Computed values

| Compound | Space group | Case | experiment | Functional | Remark | Result |
|---|---|---|---|---|---|---|
| orthorhombic Ba6Au3Sb2As | Immm, no. 71 | - | - | DFT-PBEsol | doubtful | conduction-band effective mass 0.13 m_0 |
| monoclinic Pd4AgO8(110) surface | C2/m, no. 12 | 5.2 Å thin film | - | HSE12s | doubtful: it includes the strain energy of another functional's geometry | γ_surf 1.2 J m-2 |
| hexagonal TaZn3(10-11) surface | P63/mmc, no. 194 | 9.4 Å thin film | - | r2SCAN+SOC | - | workfunction 4.4 eV |
| Ca2MgAg4Al3 | P-4m2 | - | - | DFT-HSE06 | - | compression modulus 57 GPa |
| tetragonal MgEr2 | I4/mmm, no. 139 | - | - | MACE-MPA-0 (machine-learned potential) | - | V/N 28 Å^3/atom |
| monoclinic In2GaN3 | Cc, no. 9 | - | - | DFT-HSE06 | - | calculated widest gap in the density of states around EF 1.366 eV; calculated E_gap (HOMO-LUMO) 1.366 eV |
| tetragonal ErPd2Si2 | I4/mmm, no. 139 | - | a = 4.072, c = 9.855 Å (diffraction) | DFT-PBEsol | - | unit-cell parameter a 4.097 angstrom; length of lattice vector c 9.910 angstrom |
| NiBi2PtO6 | R3 | neutral H interstitial, 30-atom cell | - | DFT-PBEsol | doubtful | calculated widest gap in the density of states around EF 0.226 eV |
| TbNi2P2 | I4/mmm | (100) surface, 3.8 Å film | - | DFT-HSE06 | - | net spin moment 1.3 μ_B/atom |
| AuZn5 | P21/m | (010) surface, 4.0 Å film | - | AM05 | - | workfunction 3.2 eV |
| trigonal CsAu3S2 | P-3m1, no. 164 | neutral Au-on-S antisite (AuS), vs. pure elements, 36 atoms/cell | - | DFT-HSE06 | doubtful: it includes the strain energy of another functional's geometry | formation energy 2.8 eV |
| Sn3P4 | R-3m | - | - | DFT-HSE06 | doubtful: it includes the strain energy of another functional's geometry | E_f 0.1 eV/atom |
| tetragonal Mn2Pt10AsP | I4/mmm, no. 139 | - | - | HISS | - | density of states N(E) averaged over approximately EF ± 0.4 eV 0.308 states/eV per atom; spin polarization around the Fermi energy 1.15 %; largest single-site spin moment (m_max) 4.504 μB |
| tetragonal MgAg2Cu(100) surface | I-4m2, no. 119 | 3.9 Å thin film | - | DFT (LDA) | - | density of states N(E) averaged over approximately EF ± 0.2 eV 0.387 states/eV per atom |
| monoclinic TaV5C6(010) surface | C2/m, no. 12 | 13.3 Å thin film | - | HSEsol | doubtful: it includes the strain energy of another functional's geometry | γ_surf 3.4 J m-2 |
| rhombohedral MgCu2Se2(10-11) surface | R-3m, no. 166 | 10.0 Å thin film | - | MS2 | - | IP 4.9 eV |